First-principles data

| compound | symmetry | system | functional | remark | result | measured |
|---|---|---|---|---|---|---|
| LiCu2 | P-3m1 | on the lattice of LiAg2 | PBE+D3 | - | density of states within about 0.2 eV of the Fermi level 0.320 states/eV per atom; mean Fermi velocity 10.63 10⁵ m/s | - |
| HfTiO4 | P-4m2 | - | HSEsol | - | calculated band gap 3.84 eV | HfTiO4 (orthorhombic, Pbcn): optical gap = 3.42 eV (nanostructure, nanocrystalline sputtered film, allowed indirect transition, optical transmission) |
| K2As2SnS6 | P-3 | - | PBE | - | static dielectric constant 12.3 | - |
| HfPtS4 | P3m1 | - | r²SCAN+rVV10 | - | electron effective mass 0.59 m_e | - |
| CsCl-type FeAl | - | - | CHGNet 0.3.0 (machine-learned potential) | - | volume 11.8 Å³/atom | volume = 12.32 Å³/atom (diffraction) |
| rhombohedral Al4C3 | - | +1.5% biaxial strain in the (0001) plane | WC | - | hole mass (harmonic mean over directions) 0.709 m_e | - |
| InGaAlSb3 | Imm2 | +1% biaxial strain in the (100) plane | PBEsol | - | lowest optical phonon at the zone centre (negative if imaginary) 42.27 cm⁻¹ | - |
| Li3NbO8 | I-42m | - | PBE0@PBE | - | calculated smallest direct gap 5.505 eV | - |
| Sc3Zn2CdGa3O12 | Cm | - | PBEsol | - | lattice constant a 5.721 Å; lattice constant b 9.904 Å; lattice constant c 8.792 Å; density 5.322 g/cm³; mean distance to the nearest neighbour 1.977 Å; β of the conventional cell 102.6 ° | - |
| epsilon-InSe | P-6m2 | - | PBE0@PBE | - | calculated smallest direct gap 1.559 eV | band gap = 1.31 eV (4 K, near-band-edge photoluminescence peak) |
| Hf2ZrNbN4 | P2/m | -2.4% biaxial strain in the (001) plane | SevenNet-0 (machine-learned potential) | - | energy relative to the unstrained cell 13.36 meV/atom; mean in-plane stress, positive in tension -8.089 GPa | - |
| InAs | Cmcm | - | SCAN | doubtful: it includes the strain energy of another functional's geometry | energy relative to the P4/mmm structure -216.5 meV/atom | - |
| tridymite-type AlPO4 | P63mc | -2.4% biaxial strain in the (0001) plane | HSE06@PBE | - | calculated band gap 7.01 eV | unstrained AlPO4 (phase not stated): optical gap = 8.1 eV |
| LiAsO2 | R-3m | - | PBE | - | formation energy -1.22 eV/atom | - |
| Nb2Si3C3Sn2 | P3m1 | - | rev-vdW-DF2 | - | density 5.842 g/cm³; mean distance to the nearest neighbour 2.113 Å; lattice constant a 3.137 Å; lattice constant c 18.13 Å; mean distance from the Nb site to its first shell of neighbours 2.939 Å | - |
| GeHf2N4 | R3m | - | rev-vdW-DF2 | - | volume 12.3 Å³/atom | - |
| V | Im-3m | at 7.5 GPa | SCAN | - | volume 12.8 Å³/atom | V (Im-3m) at ambient pressure: volume = 13.73 Å³/atom (diffraction) |
| HfTi3O8 | C2/m | +1.6% uniaxial strain along [001], other dimensions held | GFN1-xTB (tight binding) | doubtful | electron effective mass 1.35 m_e | - |
| LiNbO3 | C2/m | +1.6% uniaxial strain along [010], other dimensions held | PBEsol | - | hole mass (harmonic mean over directions) 1.503 m_e; energy relative to the unstrained cell 1.828 meV/atom; uniaxial stress, positive in tension 3.249 GPa | - |
| WB4 | Immm | - | r²SCAN+rVV10 | - | calculated band gap 0.00 eV | - |
| SnGe3O8 | Immm | +2.4% uniaxial strain along [010], other dimensions held | PBE+D3 | - | hole mass (harmonic mean over directions) 1.374 m_e | - |
| GeSnS2Se2 | - | sheet, -1.2% uniaxial strain along a shortest lattice vector | PBEsol | - | energy relative to the unstrained cell 1.346 meV/atom; uniaxial stress, positive in tension -0.889 N/m | - |
| GeSi2N4 | Pm | +0.8% biaxial strain in the (001) plane | PET-MAD-S 1.6 (machine-learned potential) | - | energy relative to the unstrained cell 1.907 meV/atom; mean in-plane stress, positive in tension 3.368 GPa | - |
| Ga5P2As3 | R3m | +2.25% uniaxial strain along [11-20] | PBEsol | - | lattice constant a 3.940 Å; lattice constant c 48.08 Å; density 4.827 g/cm³; mean distance to the nearest neighbour 2.392 Å; shortest distance from Ga to its first shell of neighbours 2.357 Å; longest distance from Ga to its first shell of neighbours 2.451 Å | - |
| NaRb3H4 | Pmmm | +1% uniaxial strain along [010], other dimensions held | PBE | - | electron effective mass 0.49 m_e | - |
| wurtzite AlP | - | - | PBEsol | - | lowest optical phonon at the zone centre (negative if imaginary) 99.09 cm⁻¹; mean electronic relative permittivity 8.407; long-wavelength refractive index (mean over directions) 2.900; birefringence (extraordinary less ordinary index) 0.065 | AlP (zinc-blende, F-43m): electronic permittivity = 7.5; AlP (zincblende, F-43m): refractive index = 3 (at 500 nm) |
| ScN | P63/mmc | +2.25% shear strain between [0001] and [1-100] | vdW-DF-cx | - | electron effective mass 0.35 m_e | - |
| Ni2AlFe | P4/mmm | +3% uniaxial strain along [001], other dimensions held | PBE | - | density of states within about 0.2 eV of the Fermi level 0.781 states/eV per atom; mean Fermi velocity 3.175 10⁵ m/s; spin polarisation near the Fermi level -51.57 %; largest spin moment on one atom 2.809 μB; energy relative to the unstrained cell 6.010 meV/atom; uniaxial stress, positive in tension 5.450 GPa | - |
| Sc2InAlN4 | R-3m | - | PET-OMat-S+D3(BJ) (machine-learned potential) | - | lowest optical phonon at the zone centre (negative if imaginary) 117.0 cm⁻¹ | - |
| Na2NiCoAs2 | P-4m2 | -2.25% biaxial strain in the (110) plane | WC | - | magnetic moment 0.28 μB/atom | - |
| Li2CuW2O8 | P-1 | -1.5% uniaxial strain along [100] | revPBE | - | calculated band gap 0.39 eV | - |
| GdRuB4 | Pbam | - | PBE+U | - | calculated gap between filled and empty bands at the mesh's k-points, which can be wider than the band gap (0 if under 0.1 eV) 0.00 eV | - |